Calculated properties

| compound | symmetry | system | method | remark | result | lab value |
|---|---|---|---|---|---|---|
| CuAlSSe | P1 | P1 order with 58% unlike pairs | DFT (r2SCAN) | - | energy relative to the I212121 order 0.227 meV/atom | - |
| A15 Cr₃Ge | - | -3% biaxial strain in the (111) plane | DFT (r2SCAN) | doubtful: the average over energy may be far from the value at the Fermi level itself, and can even change the other way | density of states within about 0.2 eV of the Fermi level 0.689 states/eV per atom | - |
| SnMo₃S₂Se₆ | P3m1, trigonal | - | DFT (PBEsol) | - | density of states within about 0.4 eV of the Fermi level 0.195 states/eV per atom | - |
| U₂Cu₂In | P4/mbm, tetragonal | - | DFT (PBEsol) | not the ground state | volume 19.3 Å³ per atom | - |
| Cs₂InH₅ | P4/mmm, tetragonal | - | DFT-LDA | - | mean electron effective mass 0.38 electron masses | - |
| Mn3Co13 | Cmm2 | - | DFT (PBEsol) | doubtful | net magnetic moment 0.78 μB per atom | - |
| Cu4P3S4 | P-1 | - | B1WC | - | calculated smallest direct gap 2.229 eV | - |
| MgCd₂SnS₄ | Imm2, orthorhombic | - | rev-vdW-DF2 | - | reflectance at 589 nm 32.10 %; refractive index at 589 nm 3.402; extinction coefficient at 589 nm 0.814; refractive index at 193 nm 1.635; extinction coefficient at 193 nm 1.821 | - |
| Y₃Tl | Pm-3m, cubic | - | DFT (r2SCAN) | - | elastic constant C44 26.66 GPa; Poisson's ratio (Hill average) 0.294; longitudinal speed of sound in a polycrystal 3.432 km/s; transverse speed of sound in a polycrystal 1.855 km/s; elastic Debye temperature 201.4 K | - |
| Ta3Co4Al | P4/mmm | - | EAM (force field) | - | lowest optical phonon at the zone centre (negative if imaginary) 102.8 cm⁻¹ | - |
| Y₃Rh₂ZnIn₃ | P-62m, hexagonal | - | DFT-LDA | - | density of states within about 0.2 eV of the Fermi level 0.641 states/eV per atom | - |
| BeMg₃S₂Te₂ | R3m, rhombohedral | - | hybrid DFT (HSE06) | - | calculated band gap 2.35 eV | - |
| Fe5Co4Pd | P4/mmm | - | MACE-MPA-0 (machine-learned potential) | - | bulk modulus 192 GPa | - |
| LiSb₃O₄F₂ | Amm2, orthorhombic | - | r2SCAN+D4 | - | lowest optical phonon at the zone centre (negative if imaginary) -98.14 cm⁻¹; mean electronic relative permittivity 4.022; long-wavelength refractive index (mean over directions) 2.005 | - |
| InAl₂Sb₃ | Imm2, orthorhombic | +0.75% shear strain between [010] and [100] | mBJ | doubtful | mean electron effective mass 0.09 electron masses | - |
| cobalt(II) pyrovanadate | C2/c, monoclinic | - | PET-OMat-S (machine-learned potential) | without LO-TO splitting | highest zone-center phonon frequency 919 cm⁻¹ | - |
| PdGaCl₆ | P-1, triclinic | - | GAM | doubtful: the average over energy may be far from the value at the Fermi level itself, and can even change the other way | density of states within about 0.2 eV of the Fermi level 0.640 states/eV per atom | - |
| Sc2N | P63mc | - | DFT-LDA | - | calculated band gap 0.00 eV | - |
| Ta₅NbSi₄ | P4/m, tetragonal | - | DFT (r2SCAN) | - | calculated band gap 0.00 eV | - |
| YScSe | P4/nmm | - | DFT (PBEsol) | - | bulk modulus 80 GPa | - |
| CuMnO₂ | P-1, triclinic | -1% uniaxial strain along [100] | vdW-DF2 | - | hole mass (harmonic mean over directions) 1.747 m_e; largest spin moment on one atom 3.469 μB | unstrained CuMnO2 (triclinic, magnetically ordered, P-1): ordered moment = 3.05 μB (powder, for Mn, earlier neutron diffraction) |
| MoMnIrGe | F-43m, cubic | - | DFT (PBEsol) | doubtful | lowest optical phonon at the zone centre (negative if imaginary) 172.7 cm⁻¹ | - |
| AuCuF₆ | R-3, rhombohedral | - | DFT (PBEsol) | - | volume 13.9 Å³ per atom | - |
| Ge₂S₃Se | Cm, monoclinic | - | r2SCAN+D3(BJ) | - | mean electron effective mass 0.60 electron masses | - |